[HSE06+D3] Hf₂BrCl₅ (#38): magnetic moment = 0.00 μB per atom
[PBE] MnCuGd₂O₆ (#14): V/N = 11.5 Å^3/atom
[r2SCAN+rVV10] Mo₇Rb₃S₁₄F₃ (#174): V/N = 21.2 Å^3/atom
[r²SCAN] U2Os2Ir (Cmcm): magnetic moment = 0.01 μB per atom
[HSE06] BeCu₂S₂ (#21): calculated minimum vertical gap between the valence and conduction bands = 2.45 eV, mass per unit volume = 4.09 g/cm3, formation energy ΔEcp relative to the most competing phases = 195 meV atom⁻¹
[r²SCAN] ZnCu₂B₂S₅ (#1): V/N = 15.1 Å^3/atom
[r2SCAN+U] MnBiBa₂O₆ (#225): calculated bandgap = 0.00 eV
[r2SCAN+U] CaVF5 (C2/c): V/N = 14.5 Å^3/atom
[r²SCAN] CuAgLiF₄ (#82): highest magnetic moment on any atom = 0.72 Bohr magnetons, μ0M = 0.00 T, energetic preference for ferromagnetism over the lowest-lying alternative ordering = -5 meV per magnetic atom
[r2SCAN+rVV10] NaH2AsO4·H2O (P21/m): magnetic moment = 0.00 μB per atom
[r2SCAN+rVV10] anticotunnite Na₂S: V/N = 20.8 Å^3/atom [measured: Na2S (Fm-3m): volume 23.39 Å³/atom (diffraction)]
[r²SCAN] GdTe2 (Cmcm): calculated bandgap = 0.00 eV
[r2SCANh] CoF₃ (#15): energy gap at the r²SCANh level = 2.90 eV
[r²SCAN] ZrTiO4 (I-4m2): magnetic moment = 0.00 μB per atom
[r²SCAN] FeMnTa (#63): mass per unit volume = 11.95 g/cm3, cohesive energy = 5.36 eV per atom, N(EF) = 0.89 per eV per atom
[r2SCAN+U] Fe₂Sr₂O₅ (#123): highest magnetic moment on any atom = 3.71 Bohr magnetons, μ0M = 0.00 T, energetic preference for ferromagnetism over the lowest-lying alternative ordering = -316.3 meV per magnetic atom [measured: Fe2Sr2O5 (Pnma): ordered moment 4.5 μB (for Fe, 77 K)]
[HSE06] CuLaS₂ (#14): magnetic moment = 0.00 μB per atom
[r2SCAN with spin-orbit coupling] Mg₃LaAs₃ (#160): spin splitting at the top of the valence band with the r2SCAN meta-GGA = 0.000 meV, Rashba spin-orbit coupling strength at the top of the valence band in r2SCAN = 0.00 eV Å, r²SCAN spin-splitting energy ΔE at the CBM = 0.000 meV, Rashba parameter at the conduction band minimum (r2SCAN) = 0.05 eV Å, r2SCAN VBM valley splitting = 0.000 meV
[r²SCAN] Ga₃Mn₂Sc (#123): V/N = 15.6 Å^3/atom
[r2SCAN+U] Ga₂CaO₄ (#227): V/N = 11.7 Å^3/atom [measured: Ga2CaO4 (P21/c): volume 13.29 Å³/atom (diffraction)]
[r²SCAN] CuFeMn₆Ge (#31): mass per unit volume = 7.00 g/cm3, cohesive energy = 3.54 eV per atom, N(EF) = 0.645 per eV per atom
[r²SCAN] ZnNi₂HfSb₂ (#122): magnetic moment = 0.00 μB per atom
[r²SCAN] EuClF (#129): ΔEf = -3.50 eV per atom
[r²SCAN] B5P (P4mm): calculated minimum vertical gap between the valence and conduction bands = 1.17 eV
[PBE force theorem] NiCo₃Fe₂Mn₂ (#123), transition: Curie: θCW (magnetic force theorem) = 1526 K, spin-wave bandwidth (magnetic force theorem) = 942 meV, coefficient D of the long-wavelength magnon dispersion ħω ≈ Dq² from the force theorem = 467 meV Å²
[r2SCAN+rVV10] BaTe₂ (#140): mass per unit volume = 5.63 g/cm3, formation energy ΔEcp relative to the most competing phases = -5 meV atom⁻¹, cohesive energy = 3.84 eV per atom
[r2SCAN+U] Na2MnF5 (P4/mmm): ΔEf = -2.79 eV per atom
[r²SCAN] NbK₂O₃F (#107): mass per unit volume = 3.69 g/cm3, formation energy ΔEcp relative to the most competing phases = -4 meV atom⁻¹, cohesive energy = 5.33 eV per atom
[r²SCAN] Na2MgGeS4 (Pc): magnetic moment = 0.00 μB per atom
[r²SCAN] Be₄Ti₉B₈Te₃ (#189): calculated bandgap = 0.00 eV
[a relaxation time of 10 fs in r2SCAN with spin-orbit coupling] Zn₄CaSrN₄ (#164), temperature: 300, doping: 20: power factor S²σ at optimal electron doping at 300 K for a relaxation time of 10 fs = 1.5 μW/(cm K²), peak thermoelectric power factor (PF) for holes at 300 K with a constant relaxation time of 10 fs = 8.0 μW/(cm K²)
[DD-RSH-CAM] CaCl2 (Fm-3m): calculated minimum direct energy gap less the fundamental gap with the dielectric-dependent range-separated hybrid DD-RSH-CAM = 0.00 eV